Calculated properties

* hexagonal ZnS (space group P6₃/mmc, #194): SevenNet-l3i5 (machine-learned potential) atomic volume 16.8 A^3/atom [experiment: ZnS (8-layer polytype, P63mc): volume 19.71 Å³/atom (diffraction)]
* α-Co (space group P6₃/mmc, #194): DFT-LDA atomic volume 10.1 A^3/atom [experiment: volume 11.08 Å³/atom (diffraction)]
* HgCdSe2 (space group P3m1), at 3 GPa: Stillinger-Weber (force field) atomic volume 26.5 A^3/atom
* orthorhombic HgZn₄Se₄Te (space group Imm2, #44), (001)-plane biaxial strain: -2.4%: PBEsol+D3 atomic volume 24.1 A^3/atom
* rhombohedral GeSb₂Te₄ (space group R3̄m, #166): r2SCAN meta-GGA atomic volume 29.9 A^3/atom
* cubic NiTe₂ (space group Pa3̄, #205): PBE+D3(BJ) atomic volume 21.1 A^3/atom [experiment: NiTe2 (P-3m1): volume 22.94 Å³/atom (diffraction)]
* mixed-valence perovskite CsAuI₃, (100)-plane biaxial strain: +2.4%: DFT (PBE) atomic volume 46.2 A^3/atom [experiment: unstrained CsAuI3 (I4/mmm): volume 41.49 Å³/atom (297 K, diffraction)]
* cubic Nb (space group Im3̄m, #229): DFT (PBEsol) atomic volume 17.5 A^3/atom [experiment: volume 18.56 Å³/atom (diffraction)]